First-principles data

cesium thulium cadmium telluride CsTmCdTe3 in Cmcm, no. 63 by revTPSS → volume 37.2 Å³/atom; vs measured: volume 36.54 Å³/atom (293 K, diffraction)
tungsten boride W5B21 in P63/m, no. 176 by revPBE → isotropic shear modulus 237 GPa, isotropic Young's modulus 553 GPa, isotropic Poisson's ratio 0.166
omega-WB2 by B3LYP → energy of formation -0.23 eV/atom
perovskite BaZrS3 in Pnma, no. 62 by DFT-r2SCAN → calculated band gap 1.35 eV; vs measured: band gap 1.85 eV (distorted perovskite, ceramic, optical measurement)
monoclinic WO3 in P21/c, no. 14 by BLYP → volume 14.7 Å³/atom; vs measured: volume 13.24 Å³/atom (diffraction)
C15 HfCo2 in Fd-3m, no. 227 by r²SCAN0 → volume 15.2 Å³/atom; vs measured: volume 13.68 Å³/atom (diffraction)
Co2MnGe in Fm-3m, on the r2SCAN structure by RPA → cohesive energy 3.91 eV per atom
PbCu2O2 in C2/c by HSE06+D3 → calculated band gap 1.54 eV; vs measured: band gap 1.7 eV (powder, optical measurement)
CoTiO3 in R-3 by B3LYP → calculated least direct gap 3.91 eV
rubidium antimonide RbSb in P212121, no. 19 by DFT-HSE06 → calculated least direct gap 1.09 eV; vs measured: band gap 0.88 eV
O3-LiCoO2 by HSEsol → calculated least direct gap 4.29 eV
thallium copper tin sulfide Tl2Cu2SnS4 in Ibam, no. 72 by B3LYP → energy of formation -0.43 eV/atom
intermetallic CeNi2Al3 in P6/mmm, no. 191 by PBE0 → volume 16.5 Å³/atom
monoclinic TlGaSe2 in C2/c, on the r2SCAN+rVV10 structure by r²SCAN0 → calculated band gap 2.68 eV; vs measured: band gap 1.95 eV (monoclinic, indirect)
layered perovskite Sr2RuO4 by DFT (LDA) → longitudinal speed of sound 6.52 km/s, transverse speed of sound 3.44 km/s, Debye temperature 485 K; vs measured: Debye temperature 414 K (polycrystal, calorimetric)
hexagonal La2O2S by r²SCAN0 → energy of formation -3.56 eV/atom; vs measured: formation enthalpy -1724 kJ/mol (powder, average of compiled experimental values)
pyrite FeS2 in Pa-3 by vdW-DF2 → energy of formation -0.45 eV/atom; vs measured: formation enthalpy -41 kcal/mol (298 K)
orthorhombic I in Cmce, no. 64 by DFT-PBEsol → longitudinal speed of sound 2.17 km/s, transverse speed of sound 1.31 km/s, Debye temperature 104 K; vs measured: Debye temperature 105 K (calorimetric, at T about half the Debye temperature)
scheelite-type BaMoO4 by DFT-HSE06 → energy of formation -2.58 eV/atom; vs measured: formation enthalpy -1548 kJ/mol
NaSc(SeO3)2 in Pnma, no. 62, r2SCAN-optimized structure by mBJ → calculated least direct gap 4.91 eV; vs measured: optical gap 5.5 eV (298 K, UV-vis diffuse reflectance)
CoPS3 in C2/m by MS2 → energy of formation -0.36 eV/atom
hexagonal Na3Sb by r²SCAN0 → calculated least direct gap 1.91 eV; vs measured: band gap 1.1 eV (α)
potassium niobium oxide KNb3O8 in Cmcm, no. 63 by MS2 → volume 15.1 Å³/atom; vs measured: volume 14.91 Å³/atom (diffraction)
rock-salt NaCl in Fm-3m, on the r2SCAN structure by r²SCAN with independent particles and r²SCAN's gap, at long wavelengths → refractive index 1.61, birefringence 0.000; vs measured: refractive index 1.5 (visible)